Calculated properties

| formula | space group | lab value | theory | linear birefringence | refr. index |
|---|---|---|---|---|---|
| double perovskite Sr2AlTaO6 | - | - | PBE0, of the electrons alone, at long wavelengths | 0.000 | 1.959 |
| InTaO2F4 | P21/c | - | HSE06, of the electrons alone, at long wavelengths | 0.303 | 1.723 |
| HBO2 | P21 | HBO2 (I, cubic, P-43n): refractive index = 1.619 | r²SCAN, of the electrons alone, at long wavelengths | 0.066 | 1.646 |
| IrTa3O9 | P63 | - | r²SCANh, of the electrons alone, at long wavelengths | 0.043 | 2.408 |
| CaYB3O7 | Cmm2 | - | r²SCAN, of the electrons alone, at long wavelengths | 0.055 | 1.814 |
| Y2Ti2O7 | P21 | Y2Ti2O7 (Fd-3m): refractive index = 2.34 (quoted bulk value) | r²SCAN, of the electrons alone, at long wavelengths | 0.094 | 2.222 |
| Ca7(CN2)3F8 | C2/m | - | r²SCANh, of the electrons alone, at long wavelengths | 0.234 | 1.616 |
| TaOBr3 | C2/m | - | r²SCAN, of the electrons alone, at long wavelengths | 0.167 | 2.027 |
| Li2Ca3Ge2Te4Se2 | R-3m | - | r²SCAN, of the electrons alone, at long wavelengths | 0.488 | 3.046 |
| Ga2IrNb3O12 | P21/c | - | r²SCAN, of the electrons alone, at long wavelengths | 0.249 | 2.634 |
| Ti3GeO8 | P2 | - | HSE06, of the electrons alone, at long wavelengths | 0.132 | 2.326 |
| MgZn2As2 | P-3m1 | - | HSEsol, of the electrons alone, at long wavelengths | 0.001 | 3.486 |
| perovskite LaWN3 | - | - | r²SCANh, of the electrons alone, at long wavelengths | 0.412 | 3.218 |
| NaSbSe2 | C2/c | - | r²SCAN, of the electrons alone, at long wavelengths | 0.640 | 2.955 |
| AlSb | - | refractive index = 3.2 (298 K) | HSEsol, of the electrons alone, at long wavelengths | 0.000 | 3.159 |
| SmAc3Be4O10 | P1 | - | r²SCAN, of the electrons alone, at long wavelengths | 0.046 | 2.007 |